DFT results

We ran PBEsol on KZrTe₂ (R3m, No. 160) and found that its atomic volume is 30.1 Å³ per atom.
We ran MACE-MPA-0 (machine-learned potential) on TaMn₄PtC₂ (Immm, No. 71) and found that its atomic volume is 11.0 Å³ per atom.
We ran PBEsol on B₅P₂AsSb₂ (R3m, No. 160) and found that its atomic volume is 14.5 Å³ per atom.
We ran r2SCAN+D3(BJ) on PdNb₂S₆ (C2/m, No. 12) and found that its atomic volume is 19.3 Å³ per atom.
We ran PBEsol on Ca₄Zr₃O₁₀ (I4/mmm, No. 139) and found that its atomic volume is 13.9 Å³ per atom.
We ran PBEsol on FeIr₄Si₂ (R3̄m, No. 166) and found that its atomic volume is 13.8 Å³ per atom.
When K3VTe4 (I-43m) is calculated with r2SCAN+D3(BJ)-ATM, the atomic volume is 36.8 Å³ per atom.
When CsAg2P (I41/amd) is calculated with r²SCAN, the atomic volume is 36.7 Å³ per atom.
When Cu₂HgSiSeTe₃ (Cm, No. 8) (Cm ordering, 50% unlike pairs) is calculated with PBEsol, the atomic volume is 26.2 Å³ per atom.
We ran HSE06 on K₅AgO₂Se (P4/mmm, No. 123) (-1% axial strain in the [001] direction) and found that its atomic volume is 28.6 Å³ per atom.
When CV2 (Pbcn) (at 2.5 GPa) is calculated with r²SCAN, the atomic volume is 10.7 Å³ per atom. Measurements on CV2 (Pbcn) at ambient pressure find a volume of 10.99 Å³/atom (diffraction).
We ran MACE-MPA-0 (machine-learned potential) on Sc₂MoS (R3̄m, No. 166) and found that its atomic volume is 18.7 Å³ per atom.
When NaAgO₂ (Pmmm, No. 47) is calculated with HSE06, the atomic volume is 13.3 Å³ per atom.
When Ba₃Sc₄O₉ (R3̄, No. 148) ((0001) biaxial strain, ε = -2%) is calculated with PBEsol, the atomic volume is 13.7 Å³ per atom.
When IrCu₄Al₇ (Cmm2, No. 35) (under 16 GPa) is calculated with r²SCAN, the atomic volume is 12.7 Å³ per atom.
We ran PBEsol on CrRhPd₆ (P4/mmm, No. 123) (remark: doubtful) and found that its atomic volume is 14.3 Å³ per atom.